First-principles data

| Compound | Space group | Case | lab value | Theory | Remark | Theoretical energy gap [eV] |
|---|---|---|---|---|---|---|
| Fe3CoSi4 | R3 | +3.6% biaxial strain in the (0001) plane | - | r2SCAN | - | 0.0 |
| CdZrO₃ (cadmium zirconate) | Pnma, orthorhombic | - | - | HSE06 | - | 4.2 |
| Pd₅Ge | Cmme, orthorhombic | - | - | HSE06 | - | 0.0 |
| Nb₅Fe | P4/mmm, tetragonal | - | - | PBEsol+DMFT | - | 0.0 |
| Ca₂SF₂ | P3̄m1, trigonal | - | - | HSE06 | - | 4.8 |
| ordered Cd₀.₁₂₅Zn₀.₈₇₅S | P3m1, trigonal | - | - | r2SCAN | - | 2.2 |
| MoRhNiAg | P4mm, tetragonal | - | - | r2SCAN | - | 0.0 |
| ordered SrMgSi₀.₅Ge₀.₅ | Pmc2₁, orthorhombic | fixed Ba₂Mg₂SiGe cell | - | B3LYP | - | 0.9 |
| Sn₃HfO₈ | C222, orthorhombic | fixed Sn₃GeO₈ cell | - | DD-RSH-CAM | - | 6.7 |
| MgScIr₄ | F4̄3m, cubic | - | - | r2SCAN | - | 0.0 |
| FrAgSnCl2F4 | C2 | - | - | HSE06 | - | 4.4 |
| TaCoGa₂ | Cmcm, orthorhombic | - | - | HSE06 | - | 0.0 |
| Al₇PAs₂Sb₄ | R3m, rhombohedral | - | - | evGW0@PBEsol | - | 1.1 |
| CsNiRhCl₆ | P3̄1m, trigonal | [112̄0]–[11̄00] shear strain: +3% | - | HSE06 | - | 0.0 |
| W3Se4STe | Cm | at 2 GPa | - | rev-vdW-DF2 | - | 0.8 |
| TaIrSi | Pnma, orthorhombic | - | - | r2SCAN | - | 0.0 |
| Sc₃TaCo₄ | P4/mmm, tetragonal | ε_biax = +2% in the (001) plane | - | TPSS | - | 0.0 |
| TaAgCu | P4/nmm, tetragonal | uniaxial strain ε = -0.5% along [100] | - | optB88-vdW | - | 0.0 |
| Y₃C₂ | R3̄m, rhombohedral | external pressure of 1 GPa | - | PBEsol | - | 0.0 |
| Pb3SnSeTe2S | Pmm2 | Pmm2 order with 62% unlike pairs | - | r2SCAN50 | - | 2.2 |
| cubic Laves phase Mg₂Gd | - | - | - | rSCAN | - | 0.0 |
| Ga4SiC4 | P63mc | +1.5% biaxial strain in the (0001) plane, other dimensions held | - | GLLB-SC | - | 1.5 |
| CsCl-type cobalt monosilicide | - | +1.6% [001] uniaxial strain, lateral dimensions fixed | - | N12 | - | 0.0 |
| HfTaZr | P3m1, trigonal | - | - | r2SCAN | doubtful | 0.0 |
| In2HfSiO7 | Cm | - | - | r2SCAN | - | 3.4 |
| WIr2Co | Amm2 | - | - | HSE06 | - | 0.0 |
| AuInS2 | P42/m | -0.5% biaxial strain in the (001) plane | - | HSE06 | - | 3.8 |
| Ru₃Ni₂ | R3̄m, rhombohedral | fixed Co₃Ni₂ cell | - | SCAN+rVV10 | - | 0.0 |
| AgAuCu₃In | P3m1, trigonal | - | - | HISS | - | 0.0 |
| Cu₂FeAlO₄ | P3̄m1, trigonal | - | - | HSE06 | doubtful: the run may have ended in a false, metastable or unconverged electronic or spin state | 2.5 |
| zircon-type scandium vanadate | I4₁/amd, tetragonal | - | optical gap = 3.49 eV (77 K, lowest band of the luminescence excitation spectrum) | HSE06 | - | 4.2 |
| C₃S₈ | P1̄, triclinic | - | - | HSEsol | - | 2.4 |